Simulation summary

With PET-MAD-S 1.6 (machine-learned potential), we obtain for Y2PF3 [Cmmm, no. 65] an average volume per atom of 24.0 Å³/atom. Calculations on Pb4HfO6 [R-3c] with SevenNet-0 (machine-learned potential) yield an average volume per atom of 16.7 Å³/atom. Calculations on MgPbZr2O6 [Pmm2, no. 25] with PBEsol yield an average volume per atom of 14.2 Å³/atom. With SevenNet-0 (machine-learned potential), we obtain for Mg3ZnS4 [Pm-3m, no. 221] an average volume per atom of 17.6 Å³/atom. Calculations on MnFe2PdNi2 [Cm] (-1.2% biaxial strain in the (001) plane) with PBEsol yield an average volume per atom of 11.7 Å³/atom. With PET-OMat-S (machine-learned potential), we obtain for spinel LiMn2O4 an average volume per atom of 10.5 Å³/atom. As measured, it has a volume of 9.98 Å³/atom (diffraction). Calculations on Chevrel-phase BaMo6S8 (-1% biaxial strain in the (0001) plane) with MACE-MPA-0 (machine-learned potential) yield an average volume per atom of 19.7 Å³/atom. Experiment gives unstrained BaMo6S8 (R-3) a volume of 19.54 Å³/atom (177 K, diffraction). Calculations on BaPbZr2O6 [P4/mmm, no. 123] with PBEsol yield an average volume per atom of 14.5 Å³/atom.